First-principles data

rock salt magnesium sulphide (Fm-3m), uniaxial [001] strain of -0.5% by GW (G₀W₀@PBE) → calculated band gap E_g 4.2 eV
AuBiO2 (P4mm), lattice fixed to that of AgBiO2 by PBE+D4 → calculated band gap E_g 0.0 eV
Pt4GeSi3 (Pm), uniaxial [100] strain of +2.4% by DFT-PBEsol → calculated band gap E_g 0.0 eV
wurtzite gallium(III) nitride (P6_3mc), uniaxial [11-20] strain of +0.5% by HSE06@PBE → calculated band gap E_g 3.2 eV; vs lab value: unstrained GaN (wurtzite, P63mc): band gap 3.4 eV (optical)
RuNiGe2 (P2_1/m), +1.2% equibiaxial strain in (001) by DFT-PBEsol → calculated band gap E_g 0.0 eV
rhombohedral germanium monotelluride, +0.8% equibiaxial strain in (11-20) by DFT-r2SCAN → calculated band gap E_g 0.5 eV; vs lab value: unstrained GeTe (R3m): optical gap 0.5 eV
zinc blende gallium(III) phosphide (F-43m) by DFT-r2SCAN → calculated band gap E_g 1.9 eV; vs lab value: band gap 2.26 eV (approximate)
LaSc5GaN7 (Cm) by DFT-PBEsol → calculated band gap E_g 0.4 eV
hafnium orthosilicate (P-4m2) by DFT-PBE → calculated band gap E_g 2.2 eV; vs lab value: HfSiO4 (amorphous): band gap 6.0 eV
Sn3SiC4 (P-43m), -1.2% equibiaxial strain in (001) by DFT-HSE06 → calculated band gap E_g 2.3 eV
GaAlSb2 (R3m) by HSE06@PBE → calculated band gap E_g 1.1 eV
Cu3Al (Pmmn), +1% biaxial strain in the (010) plane by DFT-PBEsol → calculated band gap E_g 0.0 eV
BaCaZr2O6 (I-42m) by r2SCANh → calculated band gap E_g 5.1 eV
PbMgCdSn2S5 (I4mm) by DFT-PBE → calculated band gap E_g 0.0 eV
GeSiO4 (Cmmm) by B3LYP → calculated band gap E_g 5.4 eV
Na2PtH6 (Fm-3m) by GW (G₀W₀@PBE) → calculated band gap E_g 5.7 eV